DFT results

With RPBE, we obtain for Co3NiCu (No. 160) (+1.6% uniaxial strain along [0001]) a density of states N(E) averaged over approximately EF ± 0.2 eV of 0.911 states/eV per atom, a near-EF spin polarization of -65.60 % and a maximum site-projected spin moment of 1.645 μ_B.
With GGA-PBEsol, we obtain for TbAl4 (No. 74) (-2% biaxial strain in the (001) plane) a total magnetic moment per atom of 1.2 μ_B/atom.
Calculations on HfZrO4 (P-4m2) (-1.6% uniaxial strain along [110]) with GGA-PBEsol yield a static k value of 48. When Hf0.5Zr0.5O2 (alloy) is measured, the static permittivity is 61 (10 nm film, 1 kHz, zero bias, oxygen-deficient (0.1 s ozone dose), mixed orthorhombic/tetragonal, small-signal capacitance).
Calculations on Zr3Ag3Au2 (No. 25) with PET-OMat-S (machine-learned potential) (remark: without LO-TO splitting) yield a highest optical phonon frequency at Γ of 205 1/cm.
Calculations on Na4BaS2Cl2 (P4/mmm) with HSE06@PBE yield a computed band gap Eg of 3.3 eV.
With PET-OMat-S (machine-learned potential), we obtain for Co2NiSi6 (No. 139) (+1.2% biaxial strain in the (001) plane) a lowest zone-center optical phonon frequency (negative if imaginary) of 124.9 1/cm.
Calculations on TiWCo4 (No. 216) (-2% uniaxial strain along [110]) with GGA-PBE yield a total magnetic moment per atom of 0.3 μ_B/atom.
With revPBE, we obtain for LaPdIn2 (No. 65) a density of states N(E) averaged over approximately EF ± 0.2 eV of 0.597 states/eV per atom.
With PET-OMat-S (machine-learned potential), we obtain for PtGe (No. 198) an enthalpy of formation of -0.3 eV atom⁻¹. Experiment gives PtGe (Pnma) a formation enthalpy of -90.79 kJ/mol (direct synthesis calorimetry).
Calculations on Hf3ZrO8 (No. 111) (+1% uniaxial strain along [001]) with PET-MAD-S 1.6 (machine-learned potential) yield a strain energy of 1.064 meV/atom and a uniaxial normal stress (compression negative) of 2.952 GPa.
Calculations on MgZnSSe (No. 156) (-2% biaxial strain in the (0001) plane) with GGA-PBE yield a computed band gap Eg of 1.6 eV.
With r²SCAN+rVV10, we obtain for V2S3Te (No. 156) (remark: doubtful: it includes the strain energy of another functional's geometry) an enthalpy of formation of -0.9 eV atom⁻¹.
Calculations on TiRu2Cu (No. 123) with PET-MAD-S 1.6 (machine-learned potential) yield an elastic modulus C44 of 67.69 GPa, a Hill-averaged Poisson ratio of 0.365, a polycrystalline longitudinal elastic wave velocity vl of 5.300 km/s, a transverse sound velocity vt of the polycrystalline aggregate of 2.440 km/s and an elastic Debye temperature θD of 342.1 K.
Calculations on Co3NiAl4 (R3) (-1% uniaxial strain along [11-20]) with MEAM (force field) yield a volume of 12 Å^3/atom.
Calculations on Nb6SiAs (No. 200) with GGA-PBE yield an enthalpy of formation of -0.4 eV atom⁻¹.
Calculations on AgF (Fm-3m) (on the lattice of NaF) with PET-OMAD-S (machine-learned potential) yield an elastic modulus C11 of 218.2 GPa, an elastic modulus C12 of 121.0 GPa and an elastic modulus C44 of -25.31 GPa.
With GGA-PBE, we obtain for HfNaTeSe (No. 160) (at 8 GPa) a density of states N(E) averaged over approximately EF ± 0.2 eV of 0.411 states/eV per atom and a ⟨vF⟩ of 5.202 10⁵ m/s.
Calculations on NaLiI6O16 (P-4) (at 10 GPa) with GGA-PBE (remark: doubtful) yield a harmonic average of the effective mass of holes over crystal directions of 1.539 mₑ.
Calculations on Hf6VSiC4 (No. 187) with rSCAN (remark: doubtful: it includes the strain energy of another functional's geometry) yield an enthalpy of formation of -0.8 eV atom⁻¹.
Calculations on PbGeO2 (No. 129) with rVV10 (remark: doubtful) yield a harmonic average of the effective mass of holes over crystal directions of 1.712 mₑ.
Calculations on GeSi5 (No. 51) (at 4.5 GPa) with GFN1-xTB (tight binding) yield a volume of 21 Å^3/atom.
With Stillinger-Weber (force field), we obtain for Hg3S2Te (No. 119) a volume of 28 Å^3/atom.
Calculations on SiC (P3m1) (+2.4% biaxial strain in the (10-10) plane) with GFN1-xTB (tight binding) yield a volume of 12 Å^3/atom. Measurements on unstrained SiC (R3m) find a volume of 10.35 Å³/atom (diffraction).
Calculations on IrCu2Al (No. 123) with MACE-MPA-0 (machine-learned potential) yield an enthalpy of formation of -0.1 eV atom⁻¹.
With GGA-PBE, we obtain for HfWSiC (No. 47) a lowest zone-center optical phonon frequency (negative if imaginary) of -202.5 1/cm.
With GGA-PBEsol, we obtain for a freestanding sheet of ZrSnS4 (+1.5% uniaxial strain in its plane, at right angles to a shortest lattice vector) a strain energy of 1.394 meV/atom and an in-plane uniaxial stress (+ tensile, − compressive) of 0.817 N/m.
With rev-vdW-DF2, we obtain for a freestanding sheet of SnGeSe2 (+2% uniaxial strain along a shortest lattice vector, other dimensions held) (remark: doubtful: the k-points may have missed a band edge, or a crossing of bands) a conduction band minimum below the vacuum level of 3.8 eV.
With SevenNet-0 (machine-learned potential), we obtain for Co4Cu (No. 8) (-1% uniaxial strain along [100]) a volume of 11 Å^3/atom.
With r²SCAN, we obtain for B2 AlCo a volume of 11 Å^3/atom.
Calculations on La2RuAlO6 (No. 148) (-1.5% uniaxial strain along [0001]) with r²SCAN yield a total magnetic moment per atom of 0.1 μ_B/atom.
Calculations on Zr2CoCu (Pm) (-0.75% uniaxial strain along [001]) with EAM (force field) (remark: doubtful: it relaxed to a cell whose proportions differ from the given one's by over 8%) yield a volume of 16 Å^3/atom.
Calculations on YMnGe3 (Cmmm) with GGA-PBE yield a volume of 19 Å^3/atom.